[r²SCAN+rVV10] ordered Sn0.5Ge0.5S in No. 8: mean atomic volume = 23 Å³/atom
[PBE+D3(BJ)] Re1 S3 Se1 Sn1 in No. 156, biaxial ε_∥ = +0.75%, (0001) plane: mean atomic volume = 20 Å³/atom
[PBEsol] Hf4CN3 in Cmmm, +1% biaxial strain in the (100) plane: mean atomic volume = 12 Å³/atom
[PET-OMat-S (machine-learned potential)] Bi2 Ca1 Mg2 in No. 164, under uniaxial strain of -1% in the [1-100] direction: mean atomic volume = 31 Å³/atom [observed: unstrained Bi2 Ca1 Mg2 (P-3m1): volume = 29.57 Å³/atom (173 K, diffraction)]
[PBE+D3(BJ)] Hf1 Te6 Ti1 Zr1 in No. 156, biaxial ε_∥ = -0.75%, (0001) plane: mean atomic volume = 27 Å³/atom
[r2SCAN] In4 N5 Y1 in No. 12: mean atomic volume = 13 Å³/atom
[PBEsol] ordered Si2.5Ge0.5C2 in No. 44, under uniaxial strain of -1% in the [010] direction: mean atomic volume = 12 Å³/atom
[PBE] C1 N2 Te1 Zn6 in No. 31, biaxial ε_∥ = +3.6%, (100) plane: mean atomic volume = 21 Å³/atom